Computed values

Task: estimate the r2SCANh result for In3AlNAs3 in P3m1.
Answer: computed bandgap energy 0.22 eV

Q: What does HSE06 give for layered perovskite TiSr$_{2}$O$_{4}$ (+1.5% shear strain between [110] and [001])?
A: The computed bandgap energy is 3.54 eV.
Experimentally, unstrained TiSr2O4 (I4/mmm) has a band gap of 3.5 eV (powder, UV-Vis against BaSO4).